With HSE06, we obtain for the (100) facet of Ag1 P1 Rb2 S4 (#2) (11.5 Å film) a theoretical minimum direct energy gap of 3.426 eV. Measurements on bulk Ag1 P1 Rb2 S4 (P-1) find a band gap of 2.6 eV (298 K, diffuse reflectance).
Calculations on the (10-10) facet of Co1 Fe2 Ni3 (#164) (6.4 Å film) with PBEsol yield a DOS within ~0.2 eV of E_F of 1.128 states/eV per atom, a DOS spin polarization near E_F of -73.08 % and a max. atomic spin moment m_s of 2.860 Bohr magnetons.
Calculations on a neutral Hf-on-Ni antisite defect in Ge1 Hf4 Ni1 (#97) (24-atom cell, from the pure elements) with r2SCAN yield a formation enthalpy of 1.98 eV.
Calculations on Re3As7 (Im-3m) with r2SCAN yield an a of 8.797 Å. In experiments on it, a = 8.714 Å (diffraction).
Calculations on the (110) facet of Ba1 Ir4 La8 (#12) (8.2 Å film) with MACE-MPA-0 (machine-learned potential) yield an E_surf of 0.62 J/m².
Calculations on a neutral Sr vacancy in SrCu3O4 (P4/mmm) (32-atom cell) with PBEsol yield a DOS within ~0.4 eV of E_F of 0.409 states/eV per atom, a cell spin magnetic moment of 0.000 Bohr magnetons, a max. atomic spin moment m_s of 0.000 Bohr magnetons and a DOS spin polarization near E_F of 0.84 %.
With r2SCAN, we obtain for a substitutional Nb impurity at the vanadium site in Mo3 V1 (#225) (1 in 8) an a of 6.234 Å, an average nearest-neighbor distance at the 8-coordinate dopant site of 2.729 Å and a change in cell volume per atom of 1.014 %.
Calculations on neutral N at an interstitial site in Ge2 Ti3 Zr1 (#107) (30-atom cell, from the pure elements) with vdW-DF3-opt1 (remark: doubtful: it includes the strain energy of another functional's geometry) yield a formation enthalpy of -1.30 eV.
Calculations on a neutral Ca vacancy in CsRbCa2Bi2 (P4mm) (24-atom cell, from the pure elements) with PET-OMat-S (machine-learned potential) yield a formation enthalpy of 3.00 eV.
With PBEsol, we obtain for a neutral Sn-on-Au antisite defect in Au1 Cu1 Sn1 (#216) (24-atom cell) a DOS within ~0.4 eV of E_F of 0.360 states/eV per atom.
With r2SCAN, we obtain for the (110) facet of Fe1 Ga1 Ir1 Ti1 (#216) (6.3 Å film) (remark: doubtful) an E_surf of 2.07 J/m².
With PBEsol, we obtain for WMo2Ga (P42/mmc) a ΔE_f of -0.13 eV atom⁻¹.
Calculations on a film, in (010) orientation, of Al2 Cu1 (about 8 Å thick ({110} on the underlying cubic axes), with Ni for the outermost Cu) with HSE06 yield a DOS within ~0.2 eV of E_F of 0.287 states/eV per atom.
Calculations on the (10-10) surface of ScPd2Sn (P63/mmc) (3.9 Å film) with HSE06 (remark: doubtful: it includes the strain energy of another functional's geometry) yield an E_surf of 1.59 J/m².
Calculations on the (11-20) facet of Al1 As1 In1 Sb1 (#160) (4.3 Å film) with r2SCAN yield an E_surf of 0.44 J/m².
With r2SCANh, we obtain for a substitutional Cs impurity at the Rb site in F5 K1 Rb4 (#87) (1 in 12) a theoretical maximum bandgap in the neighbourhood of the Fermi energy of 7.277 eV and a theoretical E_LUMO − E_HOMO of 7.277 eV.
With r2SCAN, we obtain for a film, in (110) orientation, of Ag4 Au1 (about 9 Å thick ({210} on the underlying cubic axes), with Pd for the outermost Ag) a WF of 4.42 eV.
Calculations on the (100) surface of Pd4Au7 (P-1) (9.6 Å film) with EAM (force field) yield an E_surf of 1.40 J/m².
With MS-B86bl, we obtain for the (11-20) surface of Ga2PAs (R-3m) (9.8 Å film) (remark: doubtful: it includes the strain energy of another functional's geometry) an E_surf of 0.66 J/m².
Calculations on F substituting for C (next to 6 Ta) in Ta3Ti2V2C7 (R-3m) (14.3% F) with r2SCAN+SOC yield a DOS within ~0.4 eV of E_F of 0.390 states/eV per atom.
With HSE03, we obtain for the (010) facet of Al2 Ru1 (#70) (12.0 Å film) (remark: doubtful) a WF of 4.80 eV.
Calculations on a substitutional Br impurity at the Se site (site 2 of 4) in Ga5 In3 S4 Se4 (#156) (1 in 12) with r2SCAN+D4 yield a cell spin magnetic moment of 1 Bohr magnetons and a max. atomic spin moment m_s of 0.154 Bohr magnetons.
Calculations on Hf2 S3 Se4 Ta2 Te1 (#8) with HSE06+D3(BJ) (remark: doubtful: it includes the strain energy of another functional's geometry) yield a ΔE_f of -1.21 eV atom⁻¹.
Calculations on the (100) facet of trirutile NiTa2O6 (9.5 Å film) with PBEsol yield a max. atomic spin moment m_s of 1.540 Bohr magnetons.